formula	space group	case	functional	remark	result	measured
ordered Si0.5Ge0.125Sn0.375	P3m1, #156	neutral germanium on the silicon site (Ge_{Si}) (site 3 of 4), 32-atom cell, μi = μi(pure element)	BEEF-vdW	doubtful: it includes the strain energy of another functional's geometry	formation energy -0.10 eV	-
HfTiSi2O8	Imm2, #44	-	SevenNet-0 (machine-learned potential)	-	formation energy -2.86 eV per atom	-
RuCo2Ni3Al6	P2/m	(100) surface, 18.1 Å film	HSE	-	density of states within about 0.2 eV of the Fermi level 0.239 states/eV per atom; spin polarisation near the Fermi level 10.75 %; largest spin moment on one atom 1.717 μB	-
Zr5Ru	C2/m	(100) surface, 20.5 Å film	optB88-vdW	-	theoretical band gap 0.00 eV	-
Ti4Co	I4/m, #87	-	MEAM (force field)	doubtful: it relaxed to a cell whose proportions differ from the given one's by over 8%; without LO-TO splitting	highest zone-center phonon frequency 322 cm⁻¹	-
EuCuOSe(100) surface	P4/nmm, #129	5.9 Å thick film	GGA-PBEsol	-	surface energy 0.80 J/m²	-
full-Heusler MnFe2Si	-	-	r²SCAN	-	density of states within about 0.4 eV of the Fermi level 0.685 states/eV per atom; spin polarisation near the Fermi level 91.23 %; largest spin moment on one atom 2.789 μB	-
Cs4FeO3	P-1, #2	neutral cesium vacancy (V_{Cs}) (site 4 of 4), 32-atom cell, μi = μi(pure element)	GGA-PBEsol	-	formation energy 0.55 eV	-
GeBi4Te7	P-3m1, #164	-	r2SCAN+rVV10	-	lattice constant a 4.362 Å; lattice constant c 24.27 Å	a = 4.352, c = 23.925 Å (hexagonal)
In6NSbP2As2	Cm, #8	-	PET-MAD-S 1.6 (machine-learned potential)	-	volume 26.0 Å³ per atom	-
laurionite-type SrHOI	-	-	HSE	-	lattice constant a 7.763 Å; lattice constant b 4.252 Å; lattice constant c 10.97 Å; density 4.248 g/cm³; mean distance to the nearest neighbour 1.861 Å; shortest distance between two atoms 0.962 Å	a = 7.729 Å (synchrotron X-ray powder diffraction, on the paper's own axes)
FeCo4Pd3Pt3Cu	Pm	-	r²SCAN	-	density of states within about 0.4 eV of the Fermi level 0.713 states/eV per atom; spin polarisation near the Fermi level -59.49 %; largest spin moment on one atom 3.364 μB; energy of mixing from FeCo4Pt6Cu and FeCo4Pd6Cu in the Pmm2 structure -10.33 meV/atom	-
MgLa2Y	P4mm	(110) surface, 5.2 Å film	r²SCAN	-	density of states within about 0.2 eV of the Fermi level 1.545 states/eV per atom	-
Ta2VN3	P-6m2, #187	-	GGA-PBEsol	-	lattice constant a 2.873 Å; lattice constant c 8.369 Å	-
BaNiSi(001) surface	Cmce, #64	3.8 Å thick film	GGA-PBEsol	-	electron affinity 3.93 eV	-
Ruddlesden–Popper Ba3Sn2O7	-	hafnium at the tin position (Hf_{Sn}), substitution level 1/4	HSE	doubtful: it includes the strain energy of another functional's geometry	substitution energy -6.29 eV	-